Rb2CdNiF6 (#225)
functional: r2SCAN
remark: not the ground state
Hill shear modulus: 35.01 GPa
aggregate Young's modulus Y (VRH): 91.09 GPa
elastic modulus C11: 140.4 GPa
elastic modulus C12: 44.05 GPa
elastic modulus C44: 28.22 GPa
highest spin moment of any atom: 1.755 Bohr magnetons

In2TaNbO8 (C2)
functional: HSE06
remark: doubtful: it includes the strain energy of another functional's geometry
ΔE_mix vs. C2 InTaO4 and C2 InNbO4: 0.363 meV per atom

BeCd4SSe4(11-20) slab (#160), 6.2-Å-thick slab
functional: HSE06
mean nearest-neighbour distance: 2.443 Å
film thickness (nucleus to nucleus): 4.708 Å
minimum nearest-neighbour distance: 2.156 Å

CeCoGe3(100) slab (#107), 10.6-Å-thick slab
functional: HSE06
calculated bandgap: 0.00 eV
measured: bulk CeCoGe3 (I4mm): band gap = 0 eV (a metal, no gap)

MgTi3O6(11-20) slab (#148), 10.3-Å-thick slab
functional: HSE06
E_vac − E_VBM: 4.75 eV

Ag8Al(001) slab (#139), 6.1-Å-thick slab
functional: r2SCAN+SOC
remark: doubtful: the k-mesh, or the interpolation on it, may be too coarse
electronic DOS in a window of about ±0.2 eV centered on the Fermi energy: 0.290 states/eV per atom

Ni5Co3Cu3 (#8)
functional: PBEsol
average bond length from Cu to its 12 closest atoms: 2.472 Å
average bond length from Co to its 12 closest atoms: 2.467 Å

IrCu3 (R-3m), (11-20) surface, 5.2 Å film
functional: r2SCAN+SOC
remark: doubtful: it includes the strain energy of another functional's geometry
surface formation energy: 2.22 J m-2

Cd4Zn6Te3SSe6 (#6)
functional: PET-OMat-S (machine-learned potential)
formation energy per atom: -0.57 eV/atom

BaZn2InSn(100) slab (#129), 4.6-Å-thick slab
functional: vdW-DF-C09
electronic DOS in a window of about ±0.2 eV centered on the Fermi energy: 0.587 states/eV per atom

Mg6Zn2Se5STe2 (Fmm2)
functional: B1WC
remark: doubtful: it includes the strain energy of another functional's geometry
ΔE_mix vs. Pmm2 Mg3ZnSe3Te and Pmm2 Mg3ZnS3Te: -0.665 meV per atom

MnCoFe2Pt4Pd2Ni2 (Pm)
functional: r2SCAN
formation energy per atom: -0.17 eV/atom

CaCu2SiS4 (#121), neutral argon interstitial (Ar_i), 32-site supercell
functional: PBEsol
calculated widest band gap in the vicinity of the Fermi level: 1.372 eV
calculated energy of the lowest unoccupied state relative to the highest occupied state: 1.372 eV

ZrPd2Ag (#123)
functional: HSE06
remark: doubtful: it includes the strain energy of another functional's geometry
formation energy per atom: -0.65 eV/atom

Mg2TeO5 (#15), neutral vacancy on the tellurium sublattice (VTe), 48-site supercell
functional: TM
total spin moment ms of the cell: 6.003 Bohr magnetons
highest spin moment of any atom: 0.986 Bohr magnetons

CoPtCuAl5 (#99)
functional: MACE-MPA-0 (machine-learned potential)
elastic modulus C44: 26.76 GPa
Poisson's ratio νH in the Hill approximation: 0.367
longitudinal acoustic velocity (polycrystalline average): 5.159 km s⁻¹
transverse acoustic velocity vT in polycrystalline form: 2.364 km s⁻¹
θD from the mean sound velocity: 329.1 K

Ti3Au5(110) slab (#123), 12.0-Å-thick slab
functional: HSE06
magnetic moment: 0.47 Bohr magnetons per atom

potassium peroxide (KO) (#64), (110) face, 9.6-Å-thick slab
functional: HSE06
mean nearest-neighbour distance: 2.037 Å
film thickness (nucleus to nucleus): 8.146 Å
minimum nearest-neighbour distance: 1.484 Å

calcium molybdate (CaMoO4) (#125)
functional: WC
CBM effective mass: 1.75 m_0

PdIrTe3 (Cmc21)
functional: PET-OMat-S (machine-learned potential)
volume: 23.8 Å³ per atom

NbFe2Pd9 (#123), neutral iron antisite on the palladium site (FePd) (site 2 of 4), 48-site supercell
functional: PBEsol
remark: not the ground state
electronic DOS in a window of about ±0.4 eV centered on the Fermi energy: 0.821 states/eV per atom
spin polarization ratio near the Fermi energy: -42.24 %
total spin moment ms of the cell: 37.78 Bohr magnetons
highest spin moment of any atom: 3.404 Bohr magnetons

barium iron tantalate (Ba2FeTaO6) (#225), tin-for-iron substitution (SnFe), substituted fraction x = 1/4
functional: r2SCAN
remark: not the ground state
lattice parameter a: 8.157 Å
⟨dNN⟩ (dopant site, 6-fold coordination): 2.062 Å
atomic volume change ΔΩ/Ω0: 1.516 %

scheelite-type europium vanadate(001) slab, 11.3-Å-thick slab
functional: r2SCAN
highest spin moment of any atom: 6.051 Bohr magnetons

BeCd4SeS4 (#1)
functional: PBEsol
longitudinal acoustic velocity (polycrystalline average): 4.415 km s⁻¹
transverse acoustic velocity vT in polycrystalline form: 2.145 km s⁻¹
θD from the mean sound velocity: 253.2 K

SnGe5 (Cm), neutral Sn vacancy (site 1 of 2), 36-atom cell, Ge-rich
functional: SevenNet-l3i5 (machine-learned potential)
E_form: 1.52 eV

Mg2RhGa (#194), lead-for-gallium substitution (PbGa), substituted fraction x = 1/8
functional: r2SCAN+SOC
remark: doubtful: it includes the strain energy of another functional's geometry
substitution energy E_sub: 1.01 eV

CoAg3Zn4(110) slab (#123), 8.0-Å-thick slab
functional: PBEsol
magnetic moment: 0.12 Bohr magnetons per atom

Ni5GeAs2(001) slab (#71), 11.2-Å-thick slab
functional: r2SCAN+rVV10
calculated bandgap: 0.00 eV

ScAu5 (#12)
functional: PET-MAD-S 1.6 (machine-learned potential)
Hill shear modulus: 20.91 GPa
aggregate Young's modulus Y (VRH): 59.06 GPa
Poisson's ratio νH in the Hill approximation: 0.412
longitudinal acoustic velocity (polycrystalline average): 2.972 km s⁻¹
transverse acoustic velocity vT in polycrystalline form: 1.148 km s⁻¹
θD from the mean sound velocity: 148.0 K

HfZrSSe3 (#156), neutral vacancy on the sulfur sublattice (VS) (next to 3 Zr), 48-site supercell
functional: HSE06+D3(BJ)
remark: doubtful: the moment doesn't fit the electron count, so bands are partly filled on this k-mesh
calculated energy of the lowest unoccupied state relative to the highest occupied state: 0.000 eV
total spin moment ms of the cell: 1.5 Bohr magnetons
highest spin moment of any atom: 0.168 Bohr magnetons

Ge3AsP2 (C2/m), sheet, 2 layers
functional: r2SCAN+D3(BJ)
mean nearest-neighbour distance: 2.353 Å
thickness between the outermost atoms: 11.57 Å
mean interlayer spacing ⟨d⟩: 6.758 Å

SrLa2RuO6 (R-3)
functional: HSE06
calculated widest band gap in the vicinity of the Fermi level: 2.140 eV
calculated energy of the lowest unoccupied state relative to the highest occupied state: 2.140 eV
highest spin moment of any atom: 1.397 Bohr magnetons